compound & symmetry & system & theory & remark & V/N [Å³ per atom] & experiment \\
\hline
Cl$_{6}$Cs$_{2}$Th & Fm-3m, No. 225 & - & hybrid DFT (HSE06) & - & 37.1 & Cl6Cs2Th (P-3m1): volume 33.68 Å³/atom (diffraction) \\
AsFSr$_{2}$ & R-3m, No. 166 & - & HISS & - & 26.1 & - \\
CaMgO$_{10}$Ti$_{4}$ & Amm2, No. 38 & -0.5% [001] uniaxial strain & PET-OMat-S+D3(BJ) (machine-learned potential) & - & 13.9 & - \\
2H-TaS2 & P63/mmc & -0.5% biaxial strain in the (0001) plane & DFT-LDA & - & 17.8 & unstrained TaS2 (P63/mmc): volume 19.18 Å³/atom (diffraction) \\
PdCo7Ge4 & P-3m1 & - & DFT (PBEsol) & - & 11.5 & - \\
C$_{3}$H$_{3}$BrO$_{2}$ & Cmc2$_{1}$, No. 36 & pressure: 1 GPa & MACE-MPA-0+D3(BJ) (machine-learned potential) & - & 12.5 & C3H3BrO2 (Cmc21) at ambient pressure: volume 12.01 Å³/atom (100 K, diffraction) \\
Pt$_{4}$V$_{3}$ & I4/mmm, No. 139 & - & DFT (r2SCAN) & - & 14.6 & - \\
CuFe$_{7}$ & Fm-3m, No. 225 & - & DFT (PBEsol) & doubtful & 10.5 & - \\
zinc silicon phosphide & Pna2$_{1}$, No. 33 & -1.5% [100] uniaxial strain & DFT (r2SCAN) & - & 18.7 & - \\
NbMo3S8 & Imm2 & - & r2SCAN+D3(BJ) & - & 18.2 & - \\
RaCaScPO6 & F-43m & - & DFT (PBEsol) & - & 11.6 & - \\
Co$_{2}$Ge$_{2}$Np & I4/mmm, No. 139 & - & DFT-LDA & - & 14.8 & - \\
Ag$_{3}$Mn$_{3}$S$_{8}$V & R-3m, No. 166 & - & DFT (PBEsol) & - & 17.0 & - \\
AlIn3Ga4N6Sb2 & Pm & - & PET-OMAD-S (machine-learned potential) & - & 16.1 & - \\
ordered W$_{0.75}$Mo$_{0.25}$O$_{3}$ & I4mm, No. 107 & +2.4% [100] uniaxial strain & DFT (r2SCAN) & - & 14.2 & - \\
CuInO$_{6}$Si$_{2}$ & R3, No. 146 & (0001) in-plane biaxial strain of -0.5% & PET-MAD-S 1.6+D3(BJ) (machine-learned potential) & - & 9.5 & - \\
UPt4B & P6/mmm & +0.5% biaxial strain in the (11-20) plane & DFT (r2SCAN) & doubtful & 16.4 & - \\
Mo$_{3}$TaW & Cm, No. 8 & (001) in-plane biaxial strain of -3.6% & MACE-MPA-0 (machine-learned potential) & - & 15.8 & - \\
Pb2Sn4ZnCdTe8 & Fmmm & - & PET-MAD-S 1.6 (machine-learned potential) & - & 31.4 & - \\
MgZnZr & P4/nmm, No. 129 & - & hybrid DFT (HSE06) & - & 19.8 & - \\
Cr$_{2}$Rh$_{5}$Ru$_{5}$ & P4mm, No. 99 & P4mm configuration, 62% heteroatomic pairs & SevenNet-0 (machine-learned potential) & - & 14.0 & - \\
Ag$_{8}$Sn$_{3}$ & C2/m, No. 12 & - & DFT (r2SCAN) & - & 19.1 & - \\
MnNbPd$_{6}$ & P4/mmm, No. 123 & - & hybrid DFT (HSE06) & - & 15.1 & - \\
HfTa & Pm-3m & -0.75% biaxial strain in the (001) plane & HSEsol & - & 19.6 & - \\
cobalt distannide & Fddd, No. 70 & - & PET-OMat-S (machine-learned potential) & - & 18.7 & CoSn2 (I4/mcm): volume 18.42 Å³/atom (diffraction) \\
LaNi2S4 & I41/a & - & DFT (PBEsol) & - & 18.5 & - \\
YScN2 & C2/m & - & DFT (PBEsol) & - & 12.8 & - \\
platinum & R-3m, No. 166 & (0001) in-plane biaxial strain of -1% & DFT (PBEsol) & - & 15.0 & unstrained Pt (Fm-3m): volume 15.09 Å³/atom (diffraction) \\
Sb$_{3}$Sn & R-3m, No. 166 & +1% [11-20] uniaxial strain & SevenNet-l3i5 (machine-learned potential) & - & 31.8 & - \\
SiSb4Se7 & P-3m1 & - & r2SCAN+rVV10 & - & 25.9 & - \\
ordered Ta$_{0.5}$Nb$_{0.5}$S$_{2}$ & P-3m1, No. 164 & (0001) in-plane biaxial strain of +1% & HSE06+D3(BJ) & - & 18.2 & - \\
CoMo$_{2}$Ru & P4/mmm, No. 123 & - & r2SCAN+rVV10 & - & 13.6 & - \\